Simulation summary

Within HSE06, HfAuAg [No. 107] (remark: doubtful: it includes the strain energy of another functional's geometry) is found to have a heat of formation of -0.3 eV/atom. In3GaN2As2 [Cm] (+1% biaxial strain in the (010) plane, other dimensions held) was studied in PBEsol, where its calculated energy gap equals 0.0 eV. V2MnFe [No. 225] was studied in WC (remark: doubtful), where its total magnetic moment per atom equals 0.2 μB/atom. Within LDA (VWN), Sn2Se3 (tin sesquiselenide) [No. 166] is found to have a D(E) averaged from about 0.2 eV below to about 0.2 eV above EF of 0.400 states/eV per atom. Within SevenNet-0 (machine-learned potential), Ti2AgAl3 [No. 166] is found to have a V/N of 17 Å^3/atom. Within PET-OMAD-S (machine-learned potential), Ag3NbSeTe3 [No. 160] is found to have a V/N of 31 Å^3/atom. Within r²SCAN, Zr4CSb2P [No. 164] is found to have a D(E) averaged from about 0.2 eV below to about 0.2 eV above EF of 0.522 states/eV per atom. HfSe2 [R-3m] (+1.5% biaxial strain in the (0001) plane) was studied in HSE06+D3, where its calculated minimum direct energy gap equals 2.273 eV, its strain energy equals 4.708 meV atom⁻¹ and its mean biaxial stress (tension positive) equals 1.955 GPa. Measurements on unstrained HfSe2 (1T, P-3m1) find a smallest direct gap of 2.02 eV (reflectivity). Sc2Te [No. 139] was studied in HSE06, where its D(E) averaged from about 0.2 eV below to about 0.2 eV above EF equals 0.746 states/eV per atom. Nb3VO10 [No. 6] was studied in OFR2, where its hole conductivity effective mass (directional harmonic mean) equals 2.143 m0. Within PBEsol, Li3Ga [No. 225] (pressurized to 3 GPa) is found to have a lowest q = 0 optical phonon frequency ν_opt (minus sign if imaginary) of 238.0 cm-1. K4ZnSb2 [No. 166] was studied in LDA, where its calculated minimum direct energy gap equals 1.035 eV. ordered PtGeTe0.5S0.5 [No. 4] (pressurized to 10 GPa) was studied in HSE06, where its calculated minimum direct energy gap equals 1.246 eV. CaMgAg4Se8 [No. 82] was studied in WC (remark: doubtful: it includes the strain energy of another functional's geometry), where its ΔE_mix vs. I41/a CaAg2Se4 and I41/a MgAg2Se4 equals 0.747 meV atom⁻¹. ordered Cs0.5Rb0.5PbI3 [No. 31] was studied in HLE17 (remark: doubtful), where its hole conductivity effective mass (directional harmonic mean) equals 1.056 m0. Within PBEsol, Pd5Ga [No. 189] is found to have a bulk modulus B0 of 194 GPa. Within r2SCAN+SOC, BeSiBiSb [No. 9] is found to have a V/N of 26 Å^3/atom. SrAl2O4 [C2] (-1.5% biaxial strain in the (010) plane) was studied in MGGAC, where its calculated energy gap equals 5.4 eV. In the lab, unstrained SrAl2O4 (P21) shows a band gap of 6.5 eV. YAgSe2 [No. 12] was studied in HSE06, where its calculated energy gap equals 2.7 eV. Within r²SCAN, RuAgZn2 [No. 123] is found to have a V/N of 14 Å^3/atom. AuCd-type NbPt was studied in r²SCAN, where its D(E) averaged from about 0.2 eV below to about 0.2 eV above EF equals 0.823 states/eV per atom and its average vF equals 4.228 10⁵ m/s. TaNi [No. 129] was studied in HSE06, where its heat of formation equals -0.3 eV/atom. Within PBEsol, Hf3GaN2 [No. 71] is found to have a lowest q = 0 optical phonon frequency ν_opt (minus sign if imaginary) of -37.42 cm-1. Cd3In2GaP3Se3 [No. 8] was studied in LDA, where its hole conductivity effective mass (directional harmonic mean) equals 0.081 m0.